## Ga5P2As3 [I-4m2], Si at the Ga position (site 3 of 3), site fraction 1/15
LDA results
calculated widest gap near the Fermi level: 0.948 eV
calculated gap between filled and empty levels: 0.000 eV
experimental value: undoped GaAs0.6P0.4 (alloy, F-43m): band gap 1.91 eV (300 K)

## ZnCdO2 [P4/mmm]
r2SCAN results
elastic Debye temperature: 418.5 K

## montroydite (HgO) [Pnma], N substituting for O, 1 in 16
LDA results
net spin moment of the cell: 1 μB
largest spin moment on one atom: 0.798 μB

## V2TaMoC4 [C2/m]
r2SCAN results
volume: 9.9 Å³/atom

## LiCuBr2 [P-4m2], atomically thin sheet, 4 monolayers
PBE+D3(BJ) results
ionization potential: 5.45 eV

## MgGeN2 [R3m]
HSE06 results
calculated widest gap near the Fermi level: 1.303 eV
calculated gap between filled and empty levels: 1.303 eV
experimental value: MgGeN2 (Pna21): band gap 4.28 eV (film, optical transmittance)

## PbCd5Se5Te [Cm]
PET-OMat-S+D3(BJ) (machine-learned potential) results
volume: 30.5 Å³/atom

## GaAlSb2 [Pmc2_1], (010) facet, 22.7-Å-thick slab
PBE+D3(BJ) results
ionization potential: 4.46 eV

## Ti3Cr2N5 [C2/m]
PBEsol results
volume: 9.0 Å³/atom

## TaMoCN [P3m1], Bi substituting for Ta (next to 6 C), 1 in 8
SevenNet-l3i5 (machine-learned potential) results
substitution energy: 5.58 eV

## ScInSi2O7 [C2], Sn at the In position, site fraction 1/4
r2SCAN results
calculated widest gap near the Fermi level: 2.970 eV
calculated gap between filled and empty levels: 0.000 eV

## MnP-type VS
SevenNet-0 (machine-learned potential) results
volume: 13.5 Å³/atom
experimental value: volume 14.11 Å³/atom (diffraction)

## Si3Ge2Sn [P3m1]
PBEsol results
remark: without LO-TO splitting
highest zone-center phonon: 442 cm-1

## Na3AgC2O6 [P-6m2]
r2SCAN results
density: 3.398 g/cm³
mean distance to the nearest neighbour: 1.679 Å
lattice constant a: 5.210 Å
lattice constant c: 6.172 Å
mean distance from Na to its 6 nearest neighbours: 2.410 Å
mean distance from Ag to its 6 nearest neighbours: 2.614 Å

## KPt2Se3 [R-3m]
PBEsol results
volume: 25.1 Å³/atom

## InGaAlP3 [Cm], (010) facet, 6.0-Å-thick slab
WC results
electron affinity: 4.75 eV

## W2Mo [Fmmm], (001) surface, 6.7 Å film
PBEsol results
work function: 4.97 eV

## HfTiV2O8 [P1]
SCAN results
calculated band gap: 0.25 eV

## InGaN2 [P3m1], (11-20) facet, 6.6-Å-thick slab
HSE06@PBE results
calculated smallest direct gap: 1.895 eV
experimental value: In0.5Ga0.5N (alloy, wurtzite, P63mc): band gap 1.75 eV (film, 295 K, optical absorption)

## MnIrSi [Pnma]
LDA results
density of states within about 0.4 eV of the Fermi level: 0.715 states/eV per atom
spin polarisation near the Fermi level: -18.94 %
largest spin moment on one atom: 2.800 μB
experimental value: ordered moment 3.8 μB (for Mn, non-collinear cycloidal magnetic structure, neutron scattering)

## SnCd2F6 [I4/mmm], (100) facet, 7.9-Å-thick slab
optB88-vdW results
electron affinity: 4.58 eV

## Ca2F3Br [R3m]
r2SCAN results
mean electronic relative permittivity: 2.559

## diamond-cubic Ge, (001) facet, film thickness: 17.3 Å, termination: H
RPBE results
remark: doubtful: it includes the strain energy of another functional's geometry
surface energy relative to the bulk and H2 molecules: 0.708 J/m²

## Rh2O3(II)-type Al2O3
PBEsol results
formation energy: -3.06 eV/atom
experimental value: Al2O3 (phase not stated): formation enthalpy -1676 kJ/mol (298.15 K)